DFT results

At the r²SCAN+U level, Cr1 F6 Ti1 [I4/mmm] shows a largest atomic magnetic moment of 3.11 μB, a magnetization of 0.00 T and an energy by which FM order is favored over the best competing order of -1 meV per magnetic atom.
According to PBE, Cu2 Gd1 [Imma] has a largest atomic magnetic moment of 6.99 μB, a magnetization of 0.00 T, a Fermi-level spin polarization magnitude of 0.0 % and an energy by which FM order is favored over the best competing order of -7 meV per magnetic atom.
According to r²SCAN+U, Li1 Ni3 O4 [Immm] has a largest atomic magnetic moment of 1.66 μB, a magnetization of 0.17 T, a Fermi-level spin polarization magnitude of 100 % and an energy by which FM order is favored over the best competing order of -42 meV per magnetic atom.
According to r²SCAN+U, Cl2 F1 Ti1 [P4_2/mmc] (remark: the magnetic order is undecided) has a largest atomic magnetic moment of 0.68 μB, a magnetization of 0.13 T and an energy by which FM order is favored over the best competing order of 0.0 meV per magnetic atom.
At the PBE+U level, Cs1 Fe1 O2 [P4_12_12] shows a largest atomic magnetic moment of 3.56 μB, a magnetization of 0.00 T and an energy by which FM order is favored over the best competing order of -404 meV per magnetic atom. Experimentally, Cs1 Fe1 O2 (Pbca) has an ordered moment of 3.9 μB (for Fe, neutron powder diffraction).
At the r2SCAN level, Cl1 Cr2 Cu1 Se2 Te1 [P4_1] shows a largest atomic magnetic moment of 3.03 μB and an energy by which FM order is favored over the best competing order of 12 meV per magnetic atom.
According to r2SCAN, Co3 Nb2 Sn2 [P-4m2] has a largest atomic magnetic moment of 1.54 μB, a magnetization of 0.31 T, a Fermi-level spin polarization magnitude of 94 % and an energy by which FM order is favored over the best competing order of 21 meV per magnetic atom.
At the r²SCAN+rVV10 level, MgZn2MnTe4 [I-42m] shows a largest atomic magnetic moment of 4.37 μB, a magnetization of 0.00 T and an energy by which FM order is favored over the best competing order of -6 meV per magnetic atom.
According to r2SCAN, V2N3 [Pnma] has a largest atomic magnetic moment of 0.34 μB, a magnetization of 0.20 T, a Fermi-level spin polarization magnitude of 48 % and an energy by which FM order is favored over the best competing order of 5 meV per magnetic atom.
According to r²SCAN+U, CoV2O5 [C2/c] has a largest atomic magnetic moment of 2.60 μB and a magnetization of 0.60 T.
At the r2SCAN level, Ag11 Mn1 O2 [P-3m1] shows a largest atomic magnetic moment of 2.91 μB, a magnetization of 0.00 T, a Fermi-level spin polarization magnitude of 0.0 % and an energy by which FM order is favored over the best competing order of -42 meV per magnetic atom.
At the r2SCAN level, K2MnAs [P4/nmm] shows a largest atomic magnetic moment of 4.02 μB, a magnetization of 0.00 T, a Fermi-level spin polarization magnitude of 0.0 % and an energy by which FM order is favored over the best competing order of -308 meV per magnetic atom.
According to PBE, Al2 Cr3 Li5 O10 [P-1] has a largest atomic magnetic moment of 2.32 μB, a magnetization of 0.20 T and an energy by which FM order is favored over the best competing order of -91 meV per magnetic atom.
At the PBE level, Pt1 Pu1 Zn1 [Imma] shows a largest atomic magnetic moment of 5.08 μB, a magnetization of 0.00 T, a Fermi-level spin polarization magnitude of 0.0 % and an energy by which FM order is favored over the best competing order of -3 meV per magnetic atom.
According to PBE, Ce2 In8 Rh1 [P4/mmm] has a largest atomic magnetic moment of 0.78 μB, a magnetization of 0.08 T, a Fermi-level spin polarization magnitude of 59 % and an energy by which FM order is favored over the best competing order of 0.0 meV per magnetic atom. When it is measured, the ordered moment is 0.55 μB (alternating CeRhIn5 and CeIn3 layers, for Ce, neutron scattering).
According to r2SCAN, F1 Mn1 P1 Sr1 [P4/nmm] has a largest atomic magnetic moment of 3.74 μB, a magnetization of 0.00 T and an energy by which FM order is favored over the best competing order of -568 meV per magnetic atom.
According to PBE, Cs5 Gd1 Te4 [I-4] has a largest atomic magnetic moment of 6.96 μB, a magnetization of 0.14 T and an energy by which FM order is favored over the best competing order of 0.0 meV per magnetic atom.
At the r²SCAN+rVV10 level, Cl6 Ti1 V2 [C2/m] shows a largest atomic magnetic moment of 2.41 μB, a magnetization of 0.00 T and an energy by which FM order is favored over the best competing order of -68 meV per magnetic atom.
According to PBE, Mn3CrF10 [P-1] has a largest atomic magnetic moment of 3.97 μB, a magnetization of 0.00 T and an energy by which FM order is favored over the best competing order of -2 meV per magnetic atom.
According to r2SCAN, Mn6BeB2 [I4/mcm] has a largest atomic magnetic moment of 2.32 μB, a magnetization of 0.00 T, a Fermi-level spin polarization magnitude of 0.0 % and an energy by which FM order is favored over the best competing order of -187 meV per magnetic atom.
At the r²SCAN+U level, Fe3 K1 O6 [P6_322] (remark: the magnetic order is undecided) shows a largest atomic magnetic moment of 3.97 μB, a magnetization of 0.00 T and an energy by which FM order is favored over the best competing order of -28.8 meV per magnetic atom.
According to r2SCAN, Nb1 O4 Tc1 [P2_1] has a largest atomic magnetic moment of 1.08 μB, a magnetization of 0.00 T and an energy by which FM order is favored over the best competing order of -169 meV per magnetic atom.
According to r2SCAN, La2 Mg1 O6 Re1 [R-3] has a largest atomic magnetic moment of 1.37 μB, a magnetization of 0.00 T and an energy by which FM order is favored over the best competing order of -19 meV per magnetic atom.
At the PBE level, Ba1 F4 Mn1 [Cmc2_1] shows a largest atomic magnetic moment of 4.11 μB, a magnetization of 0.00 T and an energy by which FM order is favored over the best competing order of -38 meV per magnetic atom. Experimentally, it has an ordered moment of 4.8 μB (for Mn, neutron diffraction).